Formula & Symmetry & Case & Functional & Remark & Magnetic moment [μB per atom] & expt. \\
\hline
Fe2CoPt2Cu3 & Pmm2 & - & DFT-PBE & - & 1.04 & - \\
Ti3CrMo2N6 & P-6 & -0.75% biaxial strain in the (0001) plane & DFT-PBEsol & - & 0.03 & - \\
MnCoPtNi & Imma, #74 & - & DFT-PBEsol & doubtful & 1.37 & - \\
CdCuO$_{2}$ & R3m, #160 & +1% [0001] uniaxial strain & WC & - & 0.00 & - \\
cubic perovskite BaRuO$_{3}$ & Pm$\bar{3}$m, #221 & - & HSE03 & - & 0.44 & saturation moment per atom = 0.16 μB (3C cubic perovskite) \\
CdNiCl$_{4}$ & C2/m, #12 & +1.2% [010] uniaxial strain & DFT (LDA) & - & 0.33 & - \\
NiSnO$_{2}$Cl$_{2}$ & - & two-dimensional (2D) nanosheet, ε$_{xx}$ = +1.5%, other strain components zero, x ∥ shortest lattice vector & HSEsol & - & 0.33 & - \\
Li$_{4}$FeF$_{7}$ & F$\bar{4}$3m, #216 & - & PBE+U & - & 0.00 & - \\
FeCo$_{2}$Ni & P4/mmm, #123 & +1% [100] uniaxial strain & DFT-PBE & - & 1.53 & - \\
V4Ni4SnSi3 & P-43m & - & DFT (r2SCAN) & doubtful & 0.33 & - \\
W2Mn3Si & P63/mmc & - & AM05 & - & 0.62 & - \\
V$_{3}$Te$_{2}$Se & P$\bar{6}$m2, #187 & - & DFT-PBE & - & 0.98 & - \\
SrFeCO2 & P4/mmm & spins alternating (100) planes & hybrid DFT (HSE06) & - & 0.00 & - \\
Ta$_{4}$CoAl$_{7}$ & Imm2, #44 & - & DFT-PBE & - & 0.05 & - \\
Fe2PtPd & Pmmm & - & DFT-PBEsol & - & 1.66 & - \\
FeOCl & - & two-dimensional (2D) nanosheet & DFT (r2SCAN) & - & 1.67 & - \\
GeCr$_{2}$SiTe$_{6}$ & R3, #146 & under +2.25% shear between [1$\bar{1}$00] and [11$\bar{2}$0] & r²SCAN+rVV10 & - & 0.60 & - \\
Cs$_{2}$Co$_{4}$Zn$_{2}$O$_{7}$ & P4$_{2}$/mnm, #136 & - & DFT (r2SCAN) & - & 0.00 & - \\
Ba$_{2}$LaNi$_{3}$O$_{7}$ & Pmmm, #47 & - & optB88-vdW & - & 0.16 & - \\
Fe$_{7}$Co & Im$\bar{3}$m, #229 & (001) plane strained biaxially by +2% & AM05 & - & 2.34 & - \\
FePdCo$_{2}$ & I4/mmm, #139 & - & DFT (r2SCAN) & - & 1.77 & - \\
Sr$_{2}$RuNbO$_{6}$ & I4/m, #87 & (001) plane strained biaxially by -4.5% & DFT-PBEsol & - & 0.10 & - \\
MnCo$_{2}$NiB$_{4}$ & Pm, #6 & - & DFT-PBEsol & - & 0.11 & - \\
Mn2Ir2SnSi & Pmn21 & +2% biaxial strain in the (001) plane, other dimensions held & DFT-PBE & - & 1.28 & - \\
SbFeO$_{2}$F$_{2}$ & C2/c, #15 & P = 6 GPa & DFT-PBEsol & - & 0.00 & - \\
SrRuO3 & Imma & - & DFT (r2SCAN) & - & 0.40 & SrRuO3 (orthorhombic): saturation moment per atom = 0.28 μB (low temperature) \\
FeClI & - & two-dimensional (2D) nanosheet & DFT-PBE & - & 1.33 & - \\
Mn$_{11}$ZnO$_{16}$ & C2, #5 & - & DFT (r2SCAN) & - & 0.18 & - \\
FeI$_{2}$ & - & two-dimensional (2D) nanosheet, under an in-plane biaxial strain of +2% & DFT-PBEsol & not the ground state & 1.33 & - \\
MnTe & P6$_{3}$/mmc, #194 & P = 3 GPa & DFT-PBE & - & 1.96 & - \\
VSnS3Se & P21/m & +1.5% uniaxial strain along [001] & DFT (LDA) & - & 0.12 & - \\
IrCo$_{2}$Al & Immm, #71 & -1.5% strain along [100], no Poisson relaxation & DFT-PBEsol & - & 0.82 & - \\